mBEEF predicts that the (0001) face of Ir₃Al₄ (R3̄m) (film 20.2 angstroms in thickness) (remark: doubtful: it includes the strain energy of another functional's geometry) has a surface energy of 1.76 J/m2.

DFT (r2SCAN) gives a V(Sb)× center (site 2 of 4) in ordered Ga₀.₇₅Al₀.₂₅Sb (Pm) (supercell of 32 atoms) a calculated gap between filled and empty levels of 0.000 eV.

HISS gives O substituting for S (site 1 of 2) in AsS (P212121) (1 in 16) a calculated widest gap near the Fermi level of 2.716 eV and a calculated gap between filled and empty levels of 2.716 eV. In the lab, undoped AsS (P21/c) shows a band gap of 2.4 eV (single crystal, photoconductivity threshold).

hybrid DFT (HSE06) gives Al₂B₄AsP₃Sb₂ (Cm) a mean distance from P to its nearest neighbour of 2.011 Å and a mean distance from As to its nearest neighbour of 2.206 Å.

DFT (LDA) predicts that a neutral As vacancy in InGa3AsSb3 (Pmm2) (32-atom cell, from the pure elements) (remark: doubtful: it includes the strain energy of another functional's geometry) has a formation energy of 2.62 eV.

DFT (r2SCAN) predicts that the (101̄0) face of Mg₄IrRh₃ (R3̄m) (film 6.3 angstroms in thickness) has a mean distance to the nearest neighbour of 2.589 Å, a distance between the film's outermost nuclei of 5.779 Å and a shortest distance between two atoms of 2.416 Å.

DFT (PBEsol) predicts that AgAuCuSn (P3m1) has a lowest optical phonon at the zone centre (negative if imaginary) of 91.85 cm⁻¹.

r2SCAN+D3(BJ) predicts that a P(O) center (next to 1 Ge and 1 Hf) in Sr₃HfGe₂O₉ (P3̄m1) (1 out of 27) has a substitution energy of 8.21 eV.